First-principles data

Q: What does HSE06 give for Ba3GeO5 in R3m, No. 160?
A: The theoretical min. direct gap is 4.25 eV and the theoretical SOC-corrected band gap is 4.25 eV.

Q: What does HSE06 give for TlN2O6 in P1, No. 1?
A: The theoretical min. direct gap is 3.95 eV, the theoretical SOC-corrected band gap is 3.66 eV and the theoretical direct gap E_g,dir with spin-orbit coupling included is 3.96 eV.

Q: What does HSE06 give for ThCr2NaO8 in I-4m2, No. 119?
A: The theoretical min. direct gap is 2.20 eV and the theoretical SOC-corrected band gap is 2.13 eV.

Q: What does HSE06 give for Mn2SiSe4 in Pnma, No. 62?
A: The theoretical min. direct gap is 1.92 eV.

Task: estimate the r²SCAN+rVV10 result for C5H4ClGeNOS in P21/c, No. 14.
Answer: theoretical min. direct gap 3.07 eV

Task: estimate the r²SCAN result for K2SbClF6 in P1, No. 1.
Answer: theoretical min. direct gap 3.06 eV and theoretical SOC-corrected band gap 2.90 eV

Q: What does HSE06 give for WTeSe in P-6m2, No. 187?
A: The theoretical min. direct gap is 0.89 eV, the theoretical SOC-corrected band gap is 0.57 eV and the theoretical direct gap E_g,dir with spin-orbit coupling included is 0.57 eV.

Task: estimate the HSE06 result for Zn2PbF6 in P-31m, No. 162.
Answer: theoretical min. direct gap 6.16 eV, theoretical SOC-corrected band gap 5.34 eV and theoretical direct gap E_g,dir with spin-orbit coupling included 5.74 eV

Q: What does r²SCAN+rVV10 give for Ag2Rb3Cl5 in Immm, No. 71?
A: The theoretical min. direct gap is 3.37 eV.

Task: estimate the HSE06 result for VCrO3 in R3c, No. 161.
Answer: theoretical min. direct gap 3.06 eV

Q: What does HSE06 give for PtPbO2 in Imma, No. 74?
A: The theoretical min. direct gap is 0.88 eV, the theoretical SOC-corrected band gap is 0.75 eV and the theoretical direct gap E_g,dir with spin-orbit coupling included is 0.75 eV.

Task: estimate the HSE06 result for ZrBa3S5 in I4/mcm, No. 140.
Answer: theoretical min. direct gap 2.34 eV and theoretical SOC-corrected band gap 2.34 eV

Q: What does HSE06 give for NbSeCl in R3m?
A: The theoretical min. direct gap is 1.95 eV and the theoretical SOC-corrected band gap is 1.45 eV.

Task: estimate the HSE06 result for AlBiSr3O6 in P21/c, No. 14.
Answer: theoretical min. direct gap 3.75 eV, theoretical SOC-corrected band gap 2.81 eV and theoretical direct gap E_g,dir with spin-orbit coupling included 3.46 eV

Q: What does HSE06 give for CsZnInCl4 in P21/m?
A: The theoretical min. direct gap is 3.72 eV and the theoretical SOC-corrected band gap is 3.66 eV.

Q: What does HSE06 give for Ga2Na2GeO6 in C2/m, No. 12?
A: The theoretical min. direct gap is 5.45 eV and the theoretical SOC-corrected band gap is 5.15 eV.

Task: estimate the HSE06 result for Tl2GeBr4 in C2/m, No. 12.
Answer: theoretical min. direct gap 2.19 eV, theoretical SOC-corrected band gap 2.09 eV and theoretical direct gap E_g,dir with spin-orbit coupling included 2.09 eV

Q: What does HSE06 give for AgBSe2 in Cm?
A: The theoretical min. direct gap is 1.87 eV and the theoretical SOC-corrected band gap is 1.87 eV.

Task: estimate the HSE06 result for CuSr2O2Cl in R-3m, No. 166.
Answer: theoretical min. direct gap 4.28 eV and theoretical SOC-corrected band gap 4.18 eV

Task: estimate the HSE06 result for TiC5H5Cl3 in P21/m, No. 11.
Answer: theoretical min. direct gap 3.77 eV and theoretical SOC-corrected band gap 3.77 eV

Q: What does HSE06 give for KFe4P3O12 in P21/c, No. 14?
A: The theoretical min. direct gap is 3.56 eV.

Task: estimate the HSE06 result for ZnGdKSe3 in Cmcm, No. 63.
Answer: theoretical min. direct gap 3.03 eV

Task: estimate the HSE06 result for IrSeBr in P3m1, No. 156.
Answer: theoretical min. direct gap 2.31 eV, theoretical SOC-corrected band gap 1.83 eV and theoretical direct gap E_g,dir with spin-orbit coupling included 1.88 eV

Q: What does HSE06 give for FrICl2 in R-3m, No. 166?
A: The theoretical min. direct gap is 3.62 eV, the theoretical SOC-corrected band gap is 3.17 eV and the theoretical direct gap E_g,dir with spin-orbit coupling included is 3.42 eV.

Task: estimate the GW (G0W0 from r²SCAN) result for alpha-cristobalite SiO2 in P41212.
Answer: theoretical min. direct gap 9.60 eV, VBM quasiparticle weight Z 0.82 and CBM quasiparticle weight Z 0.89
Experimentally, SiO2 (P42/mnm) has an optical gap of 8.75 eV (single crystal, 290 K, optical absorption threshold).

Q: What does HSE06 give for CrPbCsCl6 in P312, No. 149?
A: The theoretical min. direct gap is 3.48 eV and the theoretical SOC-corrected band gap is 3.42 eV.

Q: What does HSE06 give for Li6UO6 in R-3m?
A: The theoretical min. direct gap is 4.06 eV, the theoretical SOC-corrected band gap is 3.70 eV and the theoretical direct gap E_g,dir with spin-orbit coupling included is 3.70 eV.

Task: estimate the HSE06 result for Bi2Ni4ZrHf2Sb2 in I-42m, No. 121.
Answer: theoretical min. direct gap 1.21 eV, theoretical SOC-corrected band gap 0.61 eV and theoretical direct gap E_g,dir with spin-orbit coupling included 1.17 eV

Task: estimate the HSE06 result for Sn4CaSe5 in Immm, No. 71.
Answer: theoretical min. direct gap 0.40 eV, theoretical SOC-corrected band gap 0.24 eV and theoretical direct gap E_g,dir with spin-orbit coupling included 0.30 eV

Q: What does HSE06 give for FeTe in Cmme, No. 67?
A: The theoretical min. direct gap is 1.12 eV and the theoretical SOC-corrected band gap is 1.11 eV.

Q: What does HSE06 give for RaEuHfSnO6 in F-43m?
A: The theoretical min. direct gap is 3.13 eV and the theoretical SOC-corrected band gap is 2.85 eV.

Q: What does HSE06 give for Na2Ca3NpS6 in C2/m?
A: The theoretical min. direct gap is 2.93 eV.